Calculated properties

Calculations on moissanite-6H (silicon carbide) with r2SCAN meta-GGA yield a lowest optical-branch frequency at the BZ center (negative for an imaginary mode) of 146.9 1/cm, an average ε∞ of 6.608, an isotropically averaged refractive index n(λ → ∞) of 2.571 and a ne − no of 0.039. In experiments on it, the electronic permittivity is 6.52 (6H), the refractive index is 2.77 (6H) and the size of the birefringence is 0.043 (6-layer polytype, at 589 nm, Thibault's sodium-light value).
With r2SCAN meta-GGA, we obtain for Ag₂CuAl₃ (Cmmm) (in the Ru₂CuAl₃ lattice) a lowest optical-branch frequency at the BZ center (negative for an imaginary mode) of 47.26 1/cm.
With PET-OMat-S (machine-learned potential), we obtain for Cd3Cu3S2Se4 (P-3m1) a lowest optical-branch frequency at the BZ center (negative for an imaginary mode) of -74.84 1/cm.
With MACE-MPA-0 (machine-learned potential), we obtain for Ir₂GaAl (P4/mmm) a lowest optical-branch frequency at the BZ center (negative for an imaginary mode) of 88.40 1/cm.
Calculations on CdZn₃S₃Te (Cm) (uniaxially strained by +3% along [100]) with revPBE0 yield a lowest optical-branch frequency at the BZ center (negative for an imaginary mode) of 39.78 1/cm.
With MACE-MPA-0 (machine-learned potential), we obtain for Ba2CuNiGe6 (Amm2) a lowest optical-branch frequency at the BZ center (negative for an imaginary mode) of 66.27 1/cm.
Calculations on Pb₂SeTe (Pmm2) with DFT (PBEsol) yield a lowest optical-branch frequency at the BZ center (negative for an imaginary mode) of -25.97 1/cm.
With DFT (PBEsol), we obtain for Rb₃At₂IBr₃Cl₃ (Cm) a lowest optical-branch frequency at the BZ center (negative for an imaginary mode) of 21.72 1/cm, an average ε∞ of 3.747 and an isotropically averaged refractive index n(λ → ∞) of 1.936.
With r2SCAN meta-GGA, we obtain for La₂LuScO₆ (P6̄m2) a lowest optical-branch frequency at the BZ center (negative for an imaginary mode) of 83.74 1/cm, an average ε∞ of 3.573, an isotropically averaged refractive index n(λ → ∞) of 1.890 and a ne − no of 0.248.
Calculations on CsBeBrCl₂ (Cc) with DFT (PBEsol) yield a lowest optical-branch frequency at the BZ center (negative for an imaginary mode) of 34.03 1/cm, an average ε∞ of 2.689 and an isotropically averaged refractive index n(λ → ∞) of 1.640.
With DFT (PBEsol), we obtain for PdIn₂ (I4/mcm) a lowest optical-branch frequency at the BZ center (negative for an imaginary mode) of 78.32 1/cm.
Calculations on CdHg₄S₅ (I4̄) with r2SCAN meta-GGA yield a lowest optical-branch frequency at the BZ center (negative for an imaginary mode) of 24.27 1/cm, a Tr(κL)/3 at 300 K of 0.639 W m-1 K-1, a basal-plane (⊥ c) lattice thermal conductivity at T = 300 K of 0.678 W m-1 K-1, a κL along the c axis at 300 K of 0.560 W m-1 K-1 and a mean phonon thermal conductivity κph at 300 K, excluding phonon-isotope scattering of 0.640 W m-1 K-1.
Calculations on CsMgAs (P4/nmm) with DFT (PBEsol) yield a lowest optical-branch frequency at the BZ center (negative for an imaginary mode) of 57.90 1/cm.
Calculations on Ag₂ZnSiO₄ (Pc) (uniaxially strained by +0.5% along [001]) with r2SCAN meta-GGA yield a lowest optical-branch frequency at the BZ center (negative for an imaginary mode) of 40.30 1/cm.
With HSE12s, we obtain for CaLaRu₂Sn₂ (P4mm) ((001) biaxial strain, ε = +3%) a lowest optical-branch frequency at the BZ center (negative for an imaginary mode) of 79.81 1/cm.
Calculations on Pb₃SnS₄ (R3̄m) (in the Pb₃SnSe₄ lattice) with r2SCAN meta-GGA yield a lowest optical-branch frequency at the BZ center (negative for an imaginary mode) of -99.21 1/cm.
Calculations on Zn₂TiSnO₆ (R3) with PBE0+SOC yield a lowest optical-branch frequency at the BZ center (negative for an imaginary mode) of 99.78 1/cm.
With CHGNet 0.3.0 (machine-learned potential), we obtain for CrB-type scandium monosilicide a lowest optical-branch frequency at the BZ center (negative for an imaginary mode) of 79.51 1/cm.
Calculations on In₄P₂AsSb (P3m1) (pressurized to 4 GPa) with r2SCAN meta-GGA yield a lowest optical-branch frequency at the BZ center (negative for an imaginary mode) of 26.11 1/cm.
Calculations on Nb₃Sc₂Zn (P4/mmm) (in the Zr₃Sc₂Zn lattice) with DFT (PBEsol) yield a lowest optical-branch frequency at the BZ center (negative for an imaginary mode) of 79.82 1/cm.
Calculations on Ba₂CdH₆ (Fm3̄m) with optB88-vdW yield a lowest optical-branch frequency at the BZ center (negative for an imaginary mode) of 97.44 1/cm.
Calculations on ScCu₂AlO₄ (P3̄m1) with r2SCAN meta-GGA yield a lowest optical-branch frequency at the BZ center (negative for an imaginary mode) of 62.35 1/cm and a basal-plane (⊥ c) lattice thermal conductivity at T = 300 K of 14.20 W m-1 K-1.
With PBEsol+D3, we obtain for Ga₂SiTe (I4̄2d) a lowest optical-branch frequency at the BZ center (negative for an imaginary mode) of 54.27 1/cm.
With HSE06 hybrid DFT, we obtain for Ni3Sn-type MoRh₃ a lowest optical-branch frequency at the BZ center (negative for an imaginary mode) of 112.6 1/cm.
With r2SCAN meta-GGA, we obtain for CsAcSe₂ (P6₃/mmc) ((112̄0) biaxial strain, ε = +1.6%) a lowest optical-branch frequency at the BZ center (negative for an imaginary mode) of 23.42 1/cm, an average ε∞ of 4.415 and an isotropically averaged refractive index n(λ → ∞) of 2.101.
With r2SCAN meta-GGA, we obtain for CaPd₂Sn (R3̄m) (uniaxially strained by +4.5% along [11̄00]) a lowest optical-branch frequency at the BZ center (negative for an imaginary mode) of 69.74 1/cm.
With HSE06 hybrid DFT, we obtain for Cd₄HgS₂Se₃ (R3m) a lowest optical-branch frequency at the BZ center (negative for an imaginary mode) of 22.39 1/cm.
Calculations on SnSi4Ge2C (Pm) (-1% biaxial strain in the (001) plane) with PET-OMAD-S (machine-learned potential) yield a lowest optical-branch frequency at the BZ center (negative for an imaginary mode) of 63.63 1/cm.
Calculations on GaAlBAs₃ (P3m1) (pressurized to 10 GPa) with DFT (PBEsol) yield a lowest optical-branch frequency at the BZ center (negative for an imaginary mode) of 44.90 1/cm.
Calculations on Co₃Si (P6₃/mmc) (+2.4% uniaxial deformation along [0001], cell otherwise fixed) with HISS yield a lowest optical-branch frequency at the BZ center (negative for an imaginary mode) of -427.5 1/cm.
Calculations on Ga₆P₃AsSb₂ (P3m1) with PET-OMAD-S (machine-learned potential) yield a lowest optical-branch frequency at the BZ center (negative for an imaginary mode) of 33.51 1/cm, a Tr(κL)/3 at 300 K of 13.85 W m-1 K-1, a basal-plane (⊥ c) lattice thermal conductivity at T = 300 K of 16.17 W m-1 K-1, a κL along the c axis at 300 K of 9.198 W m-1 K-1 and a mean phonon thermal conductivity κph at 300 K, excluding phonon-isotope scattering of 14.14 W m-1 K-1.
With MACE-MPA-0 (machine-learned potential), we obtain for Au₃In (Pmmn) ((001) biaxial strain, ε = -1.5%) a lowest optical-branch frequency at the BZ center (negative for an imaginary mode) of 32.54 1/cm.